First-principles data

| Crystal | Space group | System | Theory | Result | experiment |
|---|---|---|---|---|---|
| BaLa3Sc2Mg2Ge4H3 | P4/nmm | - | DFT-r2SCAN | E_form -0.77 eV atom⁻¹ | - |
| CaCd3S4 | Pmn21 | - | r²SCAN+rVV10 | V/N 26.3 Å³/atom | - |
| Zn2Ta2O7 | C2/m, no. 12 | - | DFT-HSE06 | calculated min. direct gap 5.26 eV; bandgap calculated with spin–orbit coupling (SOC) 5.12 eV | - |
| SrCoAl4 | Pmma, no. 51 | - | RPA on RPBE's orbitals, for r²SCAN's lowest face | E_surf (RPA) 1.07 J/m^2 | - |
| Mg8PdCd7Si16P32 | P-4 | - | r²SCANh | V/N 20.8 Å³/atom | - |
| CaPtGa2 | Cmcm, no. 63 | - | DFT-r2SCAN | G 35 GPa; elastic modulus (E) 90 GPa | - |
| IrGe | Pnma, no. 62 | (011) slab | RPBE | adsorption energy of atomic oxygen at the GGA-RPBE level 1.42 eV; E_ads of OOH (RPBE) 3.36 eV; RPBE-calculated ΔE_ads(O) − ΔE_ads(OOH) -1.94 eV | - |
| Pd3B | P2_1/c, no. 14 | no spin | DFT-r2SCAN | V/N 13.3 Å³/atom | Pd3B (Pnma): volume 12.49 Å³/atom (diffraction) |